Calculated properties

Formula	Symmetry	Case	experiment	Theory	Result
tetragonal GaAl2BN4	I-42m	-	-	r²SCANh	calculated smallest direct gap 4.362 eV
tetragonal AgCd2AlS4	I-42m	-	-	DFT (PBEsol)	calculated smallest direct gap 1.280 eV
trigonal InCdGaF6	P312	under biaxial strain of +2.4% in the (0001) plane	-	evGW0@r²SCAN	calculated smallest direct gap 5.883 eV
orthorhombic GeCu2O4	Fddd	under biaxial strain of +2% in the (110) plane	unstrained GeCu2O4 (I41/amd): ordered moment = 0.89 μB (for Cu, 2 K, neutron powder diffraction)	HISS	calculated smallest direct gap 4.880 eV; largest spin moment on one atom 0.791 μB; energy relative to the unstrained cell 4.933 meV/atom; mean in-plane stress, positive in tension 3.627 GPa